Simulation summary

r2SCAN+rVV10 predicts that Zr6CSb (R-3) (on the lattice of Ti6CSb) has a calculated band gap Eg of 0.00 eV.
LDA gives rhombohedral CsRbK2ZnP2 (#160) a calculated band gap Eg of 0.81 eV.
HSE06 gives double perovskite strontium aluminum tantalate (#225) a calculated band gap Eg of 5.15 eV.
HSE06 predicts that FeB-type lanthanum monosilicide has a calculated band gap Eg of 0.00 eV. In the lab, it shows a band gap of 0 eV (metallic, no gap).
LDA gives orthorhombic Ga3AlAs2Sb2 (#25) (remark: doubtful: the gap is so narrow that the bands may be crossed or inverted) a calculated band gap Eg of 0.13 eV.
vdW-DF-cx predicts that trigonal TaTiN2 (#157) has a calculated band gap Eg of 0.00 eV.
LDA predicts that TaNb2Cr2Mo (Cmmm) (+1.2% biaxial strain in the (010) plane) has a calculated band gap Eg of 0.00 eV.
MS-PBEl predicts that orthorhombic YAu (#63) (in the unit cell of YPd) has a calculated band gap Eg of 0.00 eV.
GGA-PBEsol predicts that CoMoF6 (R-3) (remark: not the ground state) has a calculated band gap Eg of 0.00 eV.
LDA gives tetragonal Ru5Ni (#123) (in the unit cell of Fe5Ni) a calculated band gap Eg of 0.00 eV.
SCAN0 gives tetragonal ordered In0.25Ga0.75N (#115) a calculated band gap Eg of 2.92 eV. When In0.25Ga0.75N (alloy, wurtzite, P63mc) is measured, the band gap is 2.71 eV (film, spectroscopic ellipsometry).
HSE06 predicts that orthorhombic Ti5Cu (#65) (in the unit cell of V5Cu) has a calculated band gap Eg of 0.00 eV.
LDA gives Mg3Sb2 (P-3m1) (+1% uniaxial strain along [0001]) (remark: doubtful: the gap is so narrow that the bands may be crossed or inverted) a calculated band gap Eg of 0.05 eV. Experiment gives unstrained Mg3Sb2 (α, P-3m1) a band gap of 0.82 eV (298 K).
HSE12s gives orthorhombic TiAl2 (#65) a calculated band gap Eg of 0.00 eV.
r2SCAN+D3(BJ) gives rhombohedral chromium silicon tritelluride (#148) (uniaxial [1-100] strain of +2.4%) a calculated band gap Eg of 0.55 eV. In experiments on unstrained CrSiTe3 (layered rhombohedral R-3), the band gap is 0.4 eV (single crystal, 300 K, UV-visible absorption).
LDA gives monoclinic KNa2POS3 (#8) (biaxially strained by +1.5% in the (001) plane) a calculated band gap Eg of 2.85 eV.
HSE06 predicts that orthorhombic Ta3Ir5 (#38) (under 12 GPa pressure) has a calculated band gap Eg of 0.00 eV.
HSEsol predicts that trigonal Cd3S2Te (#156) has a calculated band gap Eg of 0.63 eV.
DD-RSH-CAM+SOC gives orthorhombic Bi2TeO6 (#68) a calculated band gap Eg of 3.29 eV.
HISS predicts that rhombohedral YAl3O6 (#146) (uniaxial [0001] strain of +1.5%) has a calculated band gap Eg of 8.20 eV.
r2SCAN+SOC predicts that L12 NbRh3 (biaxially strained by -2% in the (111) plane) has a calculated band gap Eg of 0.00 eV.
RS-DDH gives cubic Ca6HfO8 (#225) a calculated band gap Eg of 6.98 eV.
HSEsol gives PtNiGeSi (Pmm2) (at 2.5 GPa) a calculated band gap Eg of 0.00 eV.
HSE06 gives BaS3 (C2/m) a calculated band gap Eg of 0.00 eV. Experimentally, BaS3 (P-421m) has a band gap of 2.51 eV (nanostructure, diffuse reflectance).